[MS-PBEl] BeO [P42/mnm], Br substituting for O, 1 in 32: computed largest eigenvalue gap in the neighborhood of the Fermi level = 7.097 eV, computed E_LUMO − E_HOMO = 0.000 eV [measured: undoped BeO (P63mc): band gap 10.6 eV]
[DD-RSH-CAM] monoclinic Rb2Li2ThO4 [No. 12], S_O center (4-fold site), 1 in 16: computed largest eigenvalue gap in the neighborhood of the Fermi level = 6.333 eV, computed E_LUMO − E_HOMO = 6.333 eV
[DFT-PBEsol] calcium carbide-III, Si_C center (4-fold site), 1 in 48: computed largest eigenvalue gap in the neighborhood of the Fermi level = 0.770 eV, computed E_LUMO − E_HOMO = 0.770 eV
[r2SCAN+D3(BJ)] trigonal MgHgZnS3 [No. 156], Sb_Hg center (site 2 of 2), 1 in 6 (remark: doubtful: the moment doesn't fit the electron count, so bands are partly filled on this k-mesh): computed largest eigenvalue gap in the neighborhood of the Fermi level = 0.884 eV, computed E_LUMO − E_HOMO = 0.000 eV
[DFT-HSE06] rhombohedral MgIn2GeO6 [No. 146], P_O center (site 2 of 2), 1 in 24: computed largest eigenvalue gap in the neighborhood of the Fermi level = 1.652 eV, computed E_LUMO − E_HOMO = 1.652 eV, total magnetic moment per cell = 1 μ_B, maximum site-projected spin moment = 0.400 μ_B
[LAK] monoclinic Sr2Hf3S8 [No. 12], Se_S center (site 2 of 3), 1 in 16: computed largest eigenvalue gap in the neighborhood of the Fermi level = 2.162 eV, computed E_LUMO − E_HOMO = 2.162 eV
[DSH] ZnSeO3 [Pnma], Ca substituting for Zn, 1 in 8: computed largest eigenvalue gap in the neighborhood of the Fermi level = 6.192 eV, computed E_LUMO − E_HOMO = 6.192 eV
[DFT-HSE06] orthorhombic strontium tetraborate [No. 31], Ge_B center (site 2 of 2), 1 in 16: computed largest eigenvalue gap in the neighborhood of the Fermi level = 3.604 eV, computed E_LUMO − E_HOMO = 2.361 eV, total magnetic moment per cell = 1 μ_B, maximum site-projected spin moment = 0.171 μ_B [measured: undoped SrB4O7 (orthorhombic Pmn21): optical gap 10.33 eV (optical absorption edge)]
[vdW-DF-cx] triclinic bismuth tantalate, As_Ta center (site 2 of 2), 12.5% As: computed largest eigenvalue gap in the neighborhood of the Fermi level = 2.969 eV, computed E_LUMO − E_HOMO = 2.969 eV [measured: undoped BiTaO4 (P-1): band gap 3.06 eV (powder, UV-vis diffuse reflectance)]
[r2SCAN+D3(BJ)-ATM] monoclinic MgZn3S2Te2 [No. 6], As_Te center (next to 2 Mg and 2 Zn), 25% As: computed largest eigenvalue gap in the neighborhood of the Fermi level = 0.984 eV, computed E_LUMO − E_HOMO = 0.000 eV
[r2SCAN+D3(BJ)] triclinic Ba2HgAsSb [No. 2], V_Ba⁰ center (3-fold site), 30-atom cell: computed largest eigenvalue gap in the neighborhood of the Fermi level = 0.508 eV, computed E_LUMO − E_HOMO = 0.000 eV
[DFT-r2SCAN] cubic Cs2RbGaF6 [No. 225], Rb_Cs⁰ center, 40-atom cell: computed largest eigenvalue gap in the neighborhood of the Fermi level = 7.118 eV, computed E_LUMO − E_HOMO = 7.118 eV
[r2SCAN+D3(BJ)-ATM] tetragonal FrNa2AsS4 [No. 121]: computed largest eigenvalue gap in the neighborhood of the Fermi level = 2.492 eV, computed E_LUMO − E_HOMO = 2.492 eV
[DFT-HSE06] rhombohedral lanthanum gallate [No. 167], Gd_La center, 1 in 8: computed largest eigenvalue gap in the neighborhood of the Fermi level = 5.565 eV, computed E_LUMO − E_HOMO = 5.565 eV, total magnetic moment per cell = 7 μ_B, maximum site-projected spin moment = 6.947 μ_B [measured: undoped LaGaO3 (orthorhombic perovskite, Pnma): band gap 4.4 eV]
[HISS] tetragonal RbNa2TaSe4 [No. 121], Br_Se center, 1 in 16: computed largest eigenvalue gap in the neighborhood of the Fermi level = 1.604 eV, computed E_LUMO − E_HOMO = 1.552 eV, maximum site-projected spin moment = 0.582 μ_B
[DFT-HSE06] monoclinic potassium sodium niobate [No. 6], Li_K center, 1 in 4: computed largest eigenvalue gap in the neighborhood of the Fermi level = 3.129 eV, computed E_LUMO − E_HOMO = 3.129 eV
[DFT-HSE06] rhombohedral Rb3NbSeTe3 [No. 160], V_Rb⁰ center, 32-atom cell: computed largest eigenvalue gap in the neighborhood of the Fermi level = 1.884 eV, computed E_LUMO − E_HOMO = 0.000 eV
[r2SCAN0] Hf3Zr2S6Se4 [P3m1], neutral O interstitial, 45-atom cell: computed largest eigenvalue gap in the neighborhood of the Fermi level = 1.679 eV, computed E_LUMO − E_HOMO = 1.679 eV
[OFR2] trigonal GaAl2P3 [No. 156]: computed largest eigenvalue gap in the neighborhood of the Fermi level = 1.727 eV, computed E_LUMO − E_HOMO = 1.727 eV
[DFT-HSE06] monoclinic zirconium molybdate [No. 12]: computed largest eigenvalue gap in the neighborhood of the Fermi level = 4.291 eV, computed E_LUMO − E_HOMO = 4.291 eV
[HSE06+D3(BJ)] 1T-HfS2 [P-3m1], Bi substituting for S, 1 in 18: computed largest eigenvalue gap in the neighborhood of the Fermi level = 0.253 eV, computed E_LUMO − E_HOMO = 0.000 eV [measured: undoped HfS2 (P-3m1): band gap 1.96 eV (indirect)]
[DFT-PBEsol] monoclinic calcium orthovanadate [No. 12], Zr_V center, 1 in 8: computed largest eigenvalue gap in the neighborhood of the Fermi level = 3.208 eV, computed E_LUMO − E_HOMO = 0.000 eV [measured: undoped Ca3V2O8 (R3c): optical gap 3.55 eV (powder, UV-vis diffuse reflectance onset)]
[r2SCAN+rVV10] monoclinic KNaTl2O2 [No. 8]: computed largest eigenvalue gap in the neighborhood of the Fermi level = 1.289 eV, computed E_LUMO − E_HOMO = 1.289 eV
[DFT-HSE06] orthorhombic Sc2Se2Te [No. 71]: computed largest eigenvalue gap in the neighborhood of the Fermi level = 1.465 eV, computed E_LUMO − E_HOMO = 1.465 eV